First-principles data

rVV10 run on Be2Cl3I (space group Cm) finished: electron effective mass = 0.42 m_e
PBEsol run on BeZn4SSe4 (space group R3m) finished: lowest optical phonon at the zone centre (negative if imaginary) = 39.83 cm⁻¹
r2SCAN run on ScAlSi (space group I41md) finished: calculated band gap = 0.0 eV
HSE06 run on InBSb2 (space group P-4m2), +1.6% uniaxial strain along [001] finished: density of states within about 0.2 eV of the Fermi level = 0.042 states/eV per atom
r2SCAN run on GeTe2 (space group Pbcn) finished: longest distance from Ge to its first shell of neighbours = 3.185 Å
PBEsol run on ordered Mn2Ga0.5Al0.5 (space group Cmmm), -2.4% biaxial strain in the (001) plane finished: density of states within about 0.2 eV of the Fermi level = 0.917 states/eV per atom, energy relative to the unstrained cell = 19.68 meV/atom, mean in-plane stress, positive in tension = -12.42 GPa
PBEsol run on half-Heusler HfRhAs (remark: without LO-TO splitting) finished: highest zone-center phonon = 214 cm-1
LAK run on B2 CoGa, +1% biaxial strain in the (111) plane finished: volume = 12 Å³/atom [expt.: unstrained CoGa (Pm-3m): volume 11.98 Å³/atom (diffraction)]
PBEsol run on B5Al3P5As3 (space group P3m1) finished: density of states within about 0.4 eV of the Fermi level = 0.117 states/eV per atom, shear modulus (Hill average) = 68.72 GPa, Young's modulus (Hill average) = 171.1 GPa, elastic constant C11 = 201.8 GPa, elastic constant C12 = 61.68 GPa, elastic constant C13 = 44.83 GPa
r2SCAN+SOC run on YTe (space group P4/nmm) finished: density of states within about 0.2 eV of the Fermi level = 0.486 states/eV per atom, mean Fermi velocity = 5.581 10⁵ m/s
HSEsol+SOC run on LiCu3TiTe4 (space group P-43m) finished: volume = 24 Å³/atom
r2SCAN run on NbZr2TiN4 (space group Pmm2) finished: resistivity at 300 K = 33 μΩ cm